{"compound": "hcp Rh", "space_group": "P63/mmc", "method": "DFT (PBEsol)", "density of states within about 0.2 eV of the Fermi energy [states/eV per atom]": 1.718}
{"compound": "AlBN2", "space_group": "P-4m2", "system": "-1% biaxial strain in the (110) plane", "method": "DFT (PBEsol)", "static dielectric constant": 10.1}
{"compound": "Li2N2S3O3", "space_group": "C2, monoclinic", "system": "+1% uniaxial strain along [100]", "method": "DFT-LDA", "electron effective mass m* [m_e]": 1.15}
{"compound": "GaZnPS", "space_group": "R3m, rhombohedral", "method": "DFT (PBEsol)", "computed E_gap [eV]": 1.76}
{"compound": "InBP2", "space_group": "P3m1, trigonal", "system": "+1% uniaxial strain along [0001]", "method": "DFT (PBEsol)", "average volume per atom [Å3/atom]": 17.8}
{"compound": "Ga2Fe6YGe4", "space_group": "Cmcm, orthorhombic", "method": "DFT (PBE)", "cell parameter a [Å]": 8.210, "cell length b [Å]": 17.49, "c-axis lattice parameter [Å]": 5.078}
{"compound": "Ba2SrMn3O7", "space_group": "Pmmm", "method": "DFT (r2SCAN)", "computed gap between occupied and unoccupied bands at the sampled k-points (may overestimate the band gap, reported as 0 below 0.1 eV) [eV]": 0.00}
{"compound": "Hf2Ti5IrSi8", "space_group": "Pm", "system": "+3.6% biaxial strain in the (010) plane, other dimensions held", "method": "DFT (PBEsol)", "density of states within about 0.4 eV of the Fermi energy [states/eV per atom]": 0.528, "E_strain [meV per atom]": 40.05, "mean in-plane stress (negative in compression) [GPa]": 10.96}
{"compound": "ordered CdS0.5Se0.5", "space_group": "P-4m2, tetragonal", "system": "-3.6% biaxial strain in the (001) plane, other dimensions held", "method": "PET-OMAD-S (machine-learned potential)", "E_strain [meV per atom]": 27.17, "mean in-plane stress (negative in compression) [GPa]": -4.970}
{"compound": "corundum-type Ga2O3", "system": "+3% biaxial strain in the (0001) plane", "method": "GW (G₀W₀@PBE)", "computed direct band gap [eV]": 3.850, "expt.": "unstrained Ga2O3 (corundum, R-3c): smallest direct gap 5.32 eV"}
{"compound": "ordered Ge0.9375Si0.0625", "space_group": "P3m1, trigonal", "system": "-1.2% biaxial strain in the (0001) plane", "method": "PET-OMAD-S (machine-learned potential)", "average volume per atom [Å3/atom]": 22.2}
{"compound": "wurtzite ZnO", "space_group": "P63mc", "system": "-1.5% uniaxial strain along [0001]", "method": "DFT-LDA", "average volume per atom [Å3/atom]": 11.2, "expt.": "unstrained ZnO (P63mc): volume 11.80 Å³/atom (diffraction)"}
{"compound": "NiFeV6", "space_group": "Pm-3, cubic", "method": "DFT (PBEsol)", "remark": "doubtful: the average over energy may be far from the value at the Fermi level itself, and can even change the other way", "density of states within about 0.2 eV of the Fermi energy [states/eV per atom]": 0.878}
{"compound": "ordered Ga0.5Al0.5N", "space_group": "P3m1, trigonal", "system": "-1% biaxial strain in the (0001) plane", "method": "DFT (PBEsol)", "computed E_gap [eV]": 2.88}
{"compound": "ordered ZnS0.5Se0.5", "space_group": "P3m1, trigonal", "system": "-4.5% biaxial strain in the (0001) plane, other dimensions held", "method": "DFT (PBEsol)", "⟨dNN⟩ [Å]": 2.291, "min. S–1NN distance [Å]": 2.255, "longest S bond length in the first coordination shell [Å]": 2.278}
{"compound": "Sb2STe2", "system": "sheet", "method": "PBE0@PBE", "computed direct band gap [eV]": 1.822}
{"compound": "ordered In0.5GaAl0.5O3", "space_group": "R3, rhombohedral", "system": "+0.5% biaxial strain in the (0001) plane", "method": "MACE-MPA-0 (machine-learned potential)", "E_strain [meV per atom]": 0.694, "mean in-plane stress (negative in compression) [GPa]": 2.083}
{"compound": "In2AsSb", "space_group": "P3m1", "system": "at 4.5 GPa", "method": "DFT (r2SCAN)", "ΔV/V0 [%]": -7.398}
{"compound": "ordered AsTa0.5Nb0.5O4", "space_group": "Pm, monoclinic", "method": "DFT (PBE)", "formation energy per atom [eV per atom]": -1.89}
{"compound": "MgSrF4", "space_group": "Cmc2_1, orthorhombic", "system": "+1% biaxial strain in the (001) plane", "method": "CHGNet 0.3.0 (machine-learned potential)", "E_strain [meV per atom]": 0.638, "mean in-plane stress (negative in compression) [GPa]": 0.711}
{"compound": "4H-ZnS", "space_group": "P6_3mc, hexagonal", "system": "started as P63mc (form 1)", "method": "GW (G₀W₀@PBE)", "computed direct band gap [eV]": 3.290, "expt.": "band gap 3.85 eV (4H)"}
{"compound": "Mn2CoNi5", "space_group": "Pmmm", "method": "DFT (PBE)", "computed E_gap [eV]": 0.00}
{"compound": "ordered Zr0.75Hf0.25O2", "space_group": "Pmmm, orthorhombic", "method": "DFT (PBEsol)", "average volume per atom [Å3/atom]": 10.8}
{"compound": "GaP", "space_group": "R-3m, rhombohedral", "system": "-0.8% biaxial strain in the (10-10) plane", "method": "DFT (PBE)", "cell parameter a [Å]": 3.886, "c-axis lattice parameter [Å]": 19.14, "volumetric mass density [g/cm3]": 4.031, "⟨dNN⟩ [Å]": 2.300, "min. Ga–1NN distance [Å]": 2.392, "longest Ga bond length in the first coordination shell [Å]": 2.468, "expt.": "unstrained GaP (cubic -43m, F-43m): density 4.13 g/cm³"}
{"compound": "NiCu2", "space_group": "C2/m", "method": "DFT (PBE)", "average Ni-site bond length (12 nearest neighbors) [Å]": 2.535}
{"compound": "Ge5SSe4", "space_group": "Immm", "method": "DFT (r2SCAN)", "cell parameter a [Å]": 3.940, "cell length b [Å]": 5.577, "c-axis lattice parameter [Å]": 19.69, "volumetric mass density [g/cm3]": 5.457, "⟨dNN⟩ [Å]": 2.767}
{"compound": "ordered Na0.5Li0.5Cl0.5Br0.5", "space_group": "R3m, rhombohedral", "method": "PET-MAD-S 1.6 (machine-learned potential)", "average volume per atom [Å3/atom]": 21.3}
{"compound": "wurtzite BP", "method": "DFT-LDA", "elastic constant C33 [GPa]": 481.8, "elastic constant C44 [GPa]": 137.9}
{"compound": "Cu2NbTi", "space_group": "Pmm2, orthorhombic", "system": "at 8 GPa", "method": "WC", "density of states within about 0.2 eV of the Fermi energy [states/eV per atom]": 0.691, "mean Fermi speed [10⁵ m/s]": 3.948}
{"compound": "AlB2PAs2", "space_group": "P3m1, trigonal", "method": "hybrid DFT (HSE06)", "computed direct band gap [eV]": 2.465}
{"compound": "delta′-NbN", "system": "started as P63/mmc", "method": "DFT (PBE)", "formation energy per atom [eV per atom]": -1.15, "expt.": "NbN (ε, hexagonal, P63/mmc): formation enthalpy -234 kJ/mol"}
{"compound": "Sn4S7Se", "space_group": "R3m", "system": "+1.5% uniaxial strain along [1-100], other dimensions held", "method": "DFT (PBE)", "remark": "doubtful", "harmonic average of the effective mass of holes over crystal directions [m_e]": 0.959}